Calculated properties

[PET-OMat-S (machine-learned potential)] SrGa2Te4 in Cccm: formation energy = -0.8 eV per atom
[Hartree-Fock] MgZnCdBeSe4 in I-4, No. 82: theoretical minimum direct band gap = 8.761 eV
[DFT-PBEsol] MoMn2Pt in P4/mmm, No. 123: isotropic aggregate VP = 5.954 km/s, transverse elastic wave velocity in the polycrystal = 3.352 km/s, Debye characteristic temperature from elastic data = 473.7 K
[rMS-RPBEl] Hf2As in I4/mmm, No. 139: electronic density of states near the Fermi level (within about 0.2 eV) = 0.652 states/eV per atom, mean Fermi velocity ⟨vF⟩ = 3.932 10⁵ m/s
[hybrid DFT (HSE06)] Ga3AlN4 in R3m, No. 160, -0.8% [11-20] uniaxial strain: theoretical minimum direct band gap = 3.436 eV, elastic strain energy = 0.696 meV per atom, longitudinal stress in uniaxial tension (+) or compression (−) = -2.515 GPa [observed: Ga3AlN4 (alloy, P63mc): band gap 3.95 eV (film, 106 nm, 300 K, spectroscopic ellipsometry)]
[r2SCAN+D3(BJ)] stibnite antimony(III) sulfide in Pnma, No. 62: average volume per atom = 25 Å3/atom [observed: volume 24.38 Å³/atom (293 K, diffraction)]
[MS2] Cs2Be2Br5Cl in Cm, No. 8 (remark: doubtful: it includes the strain energy of another functional's geometry): enthalpy of mixing ΔH_mix from the Cmc21 end members CsBeCl3 and CsBeBr3 = 0.824 meV per atom
[HISS] Ag4Cl3Br in I-42m, -1.5% uniaxial strain along [001]: theoretical minimum direct band gap = 3.220 eV